Compound & Space group & Case & Method & Remark & Result & measured \\
\hline
CaPdF6 & Fm-3m & - & r2SCAN meta-GGA & - & theoretical smallest direct gap 2.486 eV & - \\
As2O3 & P31c & at 5 GPa & HSE06 hybrid DFT & - & theoretical smallest direct gap 3.722 eV & As2O3 (monoclinic, P21/c) at ambient pressure: band gap 4.0 eV \\
Sr2MgP2 & Cmc21 & - & HSE06 hybrid DFT & - & theoretical smallest direct gap 2.225 eV & - \\
Cd$_{2}$ZnS$_{3}$ & #44 & - & DFT-LDA & - & theoretical smallest direct gap 1.098 eV & - \\
N & P42/mnm & at 1 GPa & r2SCAN meta-GGA & - & theoretical smallest direct gap 7.541 eV & N2 (Pa-3): optical gap 8.5 eV (film, 6 K, VUV absorption) \\
tin sesquioxide & #12 & (001)-plane biaxial strain: +1% & HSE06+D3(BJ) & - & theoretical smallest direct gap 2.631 eV; energy relative to the unstrained cell 1.332 meV/atom; mean in-plane stress, positive in tension 1.348 GPa & - \\
RbSrSb & #129 & using the RbSrAs cell parameters & r2SCAN meta-GGA & - & theoretical smallest direct gap 1.934 eV & - \\
silica & #155 & pressure: 10 GPa & DFT (PBEsol) & - & theoretical smallest direct gap 5.407 eV & SiO2 (P42/mnm) at ambient pressure: optical gap 8.75 eV (single crystal, 290 K, optical absorption threshold) \\
SnGeSTe & #160 & (0001)-plane biaxial strain: +0.8% & GW (G₀W₀@HSE06) & doubtful: the gap is so narrow that the bands may be crossed or inverted & theoretical smallest direct gap 0.137 eV & - \\
KAlSeTe & I212121 & +3.6% uniaxial strain along [010] & HSE06 hybrid DFT & - & theoretical smallest direct gap 3.242 eV; energy relative to the unstrained cell 4.862 meV/atom; uniaxial stress, positive in tension 1.321 GPa & - \\
InAl$_{3}$As$_{4}$ & #156 & - & RS-DDH & - & theoretical smallest direct gap 1.687 eV & - \\
Ag$_{3}$LiS$_{2}$ & #166 & - & HSE06 hybrid DFT & - & theoretical smallest direct gap 3.353 eV & - \\
CaTiN$_{2}$ & #166 & - & HSE06 hybrid DFT & - & theoretical smallest direct gap 2.071 eV & - \\
Zr$_{2}$N$_{2}$O & #139 & - & HSE06 hybrid DFT & - & theoretical smallest direct gap 3.074 eV & - \\
Li$_{4}$AuBr$_{5}$ & #160 & - & HSE06 hybrid DFT & - & theoretical smallest direct gap 2.577 eV & - \\
AgCuAl$_{2}$Te$_{4}$ & #82 & (100)-plane biaxial strain: +3% & HSE06 hybrid DFT & - & theoretical smallest direct gap 1.838 eV & - \\
Ba$_{3}$HfTiSnO$_{9}$ & #156 & - & BLYP & - & theoretical smallest direct gap 2.828 eV & - \\
Ga2AlP2As & Imm2 & +1% biaxial strain in the (010) plane & HSE06 hybrid DFT & - & theoretical smallest direct gap 2.485 eV & - \\
Mg3BN3 & P63/mmc & -1% biaxial strain in the (0001) plane & HSE06 hybrid DFT & - & theoretical smallest direct gap 2.718 eV; energy relative to the unstrained cell 1.922 meV/atom; mean in-plane stress, positive in tension -2.417 GPa & - \\
In$_{2}$Ga$_{2}$S$_{3}$Se & #156 & pressure: 3 GPa & HSE06+D3 & - & theoretical smallest direct gap 1.914 eV & - \\
Ga$_{2}$AlPAs$_{2}$ & #156 & +1.5% (0001) biaxial strain, out-of-plane dimension fixed & HSE06 hybrid DFT & - & theoretical smallest direct gap 1.801 eV & - \\
LuIn$_{4}$GaN$_{6}$ & #12 & - & HSE06 hybrid DFT & - & theoretical smallest direct gap 1.177 eV & - \\
Cs$_{2}$SiS$_{3}$ & #12 & -0.75% axial strain in the [010] direction & SCAN0 & - & theoretical smallest direct gap 5.014 eV & - \\
HfSnO4 & Pmmm & - & r2SCAN meta-GGA & - & theoretical smallest direct gap 2.755 eV & - \\